Computed values

At the DD-r2SCANH level, Li2Nb2O7Sr (I4/mmm, #139) (+1% (001) biaxial strain) shows a theoretical smallest direct gap of 4.071 eV.
At the GGA-PBEsol level, Au2BiK4P (Amm2, #38) ([100] axis strained uniaxially by -1%) shows a theoretical smallest direct gap of 0.955 eV.
At the GW (G0W0 from HSE06) level, CdCl4Ge (C2/m, #12) (in the unit cell of CdGeBr4) shows a theoretical smallest direct gap of 5.501 eV.
At the N12-SX level, Ca2NSbZn (P2_1/m, #11) shows a theoretical smallest direct gap of 1.285 eV.
At the B3PW91 level, HfSSe (P-3m1, #164) shows a theoretical smallest direct gap of 2.173 eV.
According to HSE06+D3, C4H8N2O4 (C2/m, #12) (external pressure of 8 GPa) has a theoretical smallest direct gap of 4.607 eV.
At the HSE06+D3 level, magnesium scandium sulfide (R-3m, #166) shows a theoretical smallest direct gap of 3.322 eV, a shear modulus (Hill average) of 11.02 GPa, a Young's modulus (Hill average) of 29.57 GPa, an elastic constant C11 of 71.67 GPa, an elastic constant C12 of 35.26 GPa and an elastic constant C13 of 21.67 GPa. In the lab, MgSc2S4 (Fd-3m) shows a band gap of 3.0 eV (powder, 300 K, optical).
At the r²SCAN level, CaPb2Se3 (I4/mmm, #139) shows a theoretical smallest direct gap of 1.308 eV.
According to r2SCANh, Cu2HgS2SeSiTe (P1, #1) (-4.5% (001) biaxial strain) has a theoretical smallest direct gap of 1.434 eV.
At the DD-RSH-CAM level, C8H20Cl4Se2Sn (P21/c) (at 2 GPa) shows a theoretical smallest direct gap of 5.295 eV.
At the HSE06+D3 level, As2S2Se (R-3m) (+1.5% biaxial strain in the (0001) plane) shows a theoretical smallest direct gap of 1.374 eV, a hole mass (harmonic mean over directions) of 0.594 m_e, an energy relative to the unstrained cell of 4.260 meV/atom and a mean in-plane stress, positive in tension of 2.118 GPa.
At the r2SCAN-L level, AlBNa2Se4 (I-4, #82) shows a theoretical smallest direct gap of 3.121 eV.
According to revTPSS, ordered SnS0.2Te0.8 (Imm2, #44) (ε_biax = +3% in the (100) plane, all other strains zero) has a theoretical smallest direct gap of 0.397 eV.
At the MS2 level, ordered FeSbSe0.75S0.25 (P1, #1) (external pressure of 20 GPa) shows a theoretical smallest direct gap of 1.071 eV.
According to rev-vdW-DF2, SbBiTe3 (C2/m) (remark: doubtful: the gap is so narrow that the bands may be crossed or inverted) has a theoretical smallest direct gap of 0.259 eV.
According to HSE, P6PdSr (C2/m, #12) has a theoretical smallest direct gap of 0.800 eV.
At the rVV10 level, C5H10N2Te2 (C2/c, #15) (external pressure of 4 GPa) shows a theoretical smallest direct gap of 1.125 eV.
At the HSE12 level, ordered Al0.75Ga0.25O (C2, #5) (+1% (001) biaxial strain) shows a theoretical smallest direct gap of 4.028 eV and a median energy of the optical transitions of 8.619 eV.
At the HSE level, AsLi5O5 (C2/m, #12) shows a theoretical smallest direct gap of 5.106 eV.
At the HSE level, O8SSeTe2 (Cm, #8) shows a theoretical smallest direct gap of 4.446 eV.
According to GGA-PBEsol, hexagonal yttrium sesquioxide (P-3m1, #164) has a theoretical smallest direct gap of 4.551 eV. In experiments on Y2O3 (Ia-3), the band gap is 5.6 eV (approximate).
At the HSEsol level, a 2D sheet of ordered PbS0.5Se0.5 (biaxial in-plane strain ε = -1.6%) shows a theoretical smallest direct gap of 1.751 eV.
At the HSE level, Li2AgF3 (P-3m1) (at 3 GPa) shows a theoretical smallest direct gap of 4.363 eV and a median energy of the optical transitions of 13.62 eV.
According to HSE, AlIn5P4Sb2 (Cm, #8) has a theoretical smallest direct gap of 0.451 eV.
At the HSE level, CsRbLi2Br4 (Imm2) (+3.6% shear strain between [100] and [010]) shows a theoretical smallest direct gap of 5.313 eV.
According to revTPSS, SrMg2Sb2O8 (R-3) (+0.75% biaxial strain in the (0001) plane) has a theoretical smallest direct gap of 2.293 eV.
According to MS0, MgCd3Se2Te2 (P3m1) has a theoretical smallest direct gap of 0.918 eV.
According to DD-r2SCANH, TeAsBr (P3m1) (on the lattice of TeAsI) has a theoretical smallest direct gap of 1.744 eV.
At the RS-DDH level, O4STe (C2/c, #15) (external pressure of 8 GPa) shows a theoretical smallest direct gap of 4.506 eV.
At the HSE06+D3 level, ordered Hf0.75Zr0.25S2 (R-3m, #166) ([1-100] axis strained uniaxially by +1.2%) shows a theoretical smallest direct gap of 1.818 eV, a hole mass (harmonic mean over directions) of 0.382 m_e, an energy relative to the unstrained cell of 1.314 meV/atom and a uniaxial stress, positive in tension of 1.590 GPa.
According to CAM-B3LYP, orthoenstatite-type magnesium metagermanate has a theoretical smallest direct gap of 8.329 eV. In experiments on it, the optical gap is 5.68 eV (polycrystal, 295 K, diffuse reflectance).
At the r2SCAN0 level, AlLiO4Zn2 (I-42m, #121) shows a theoretical smallest direct gap of 5.378 eV.